Computed values

monoclinic V₂AgGa (P2₁/m) | rev-vdW-DF2 | calculated E_g 0.0 eV
NbCoGe (Pnma), (010) surface, 5.6 Å film | HSE06 | calculated E_g 0.0 eV
ilmenite NiTiO₃ (112̄0) surface (R3̄), 10.0 Å film | HISS (remark: not the ground state) | calculated E_g 4.4 eV
tetragonal AgPd₅Cd₂ (I4/mmm) | r2SCAN | calculated E_g 0.0 eV
monoclinic GeO₂ (C2/m) | HSE06 | calculated E_g 4.3 eV; vs measured: GeO2 (rutile, P42/mnm): band gap 4.68 eV (10 K, optical absorption)
rhombohedral Sc₂InS (112̄0) surface (R3m), 8.8 Å film | HSE06 | calculated E_g 0.0 eV
Sc8Rh4Co2NiPd (P2/m) | PBEsol | calculated E_g 0.0 eV
Pd8Te, (110) film, about 12 Å thick, with Ni for the outermost Pd | HISS | calculated E_g 0.0 eV
monoclinic Sb₂S₃ (P2₁/m), 2D slab, 3 layers | HSE06+D3(BJ) | calculated E_g 1.5 eV; vs measured: bulk Sb2S3 (antimonite, Pnma): band gap 1.7 eV
monoclinic MgHgZnTe₃ (0 1 0) surface (Cm), 4.5 Å film | PBEsol | calculated E_g 2.0 eV
tetragonal Mg₅Y (1 0 1) surface (P4/mmm), 6.7 Å film | PBEsol | calculated E_g 0.0 eV
hexagonal Mn₂ZnC (101̄0) surface (P6₃/mmc), 7.3 Å film | HSE06 | calculated E_g 0.0 eV
YBiS (P4/nmm) | PBEsol | calculated E_g 0.0 eV
rhombohedral SrIn₂SnO₆ (112̄0) surface (R3̄), 11.1 Å film | HISS+SOC | calculated E_g 4.1 eV
monoclinic RbMn₃Cr₂S₈ (C2/m) | r2SCAN | calculated E_g 0.0 eV
cubic CrAsSe (0 0 1) surface (P2₁3), 9.0 Å film | PBEsol (remark: doubtful: the gap is so narrow that the bands may be crossed or inverted) | calculated E_g 0.1 eV